Sc2VIr5B2 (P4/mbm): calculated and measured properties

### Lattice constant c
| source | value | notes |
|---|---|---|
| DFT (PBE) | 3.16 Å | calculated |
| r2SCAN meta-GGA | 3.07 Å | calculated |
| experiment | 3.116 Å | Ti3Co5B2 type, 298 K |

### Lattice constant a
| source | value | notes |
|---|---|---|
| r2SCAN meta-GGA | 9.362 Å | calculated |
| DFT (PBE) | 9.291 Å | calculated |
| experiment | 9.29 Å | diffraction |

### Volume
| source | value | notes |
|---|---|---|
| DFT (PBE) | 13.62 Å³/atom | calculated |
| r2SCAN meta-GGA | 13.45 Å³/atom | calculated |
| experiment | 13.45 Å³/atom | diffraction |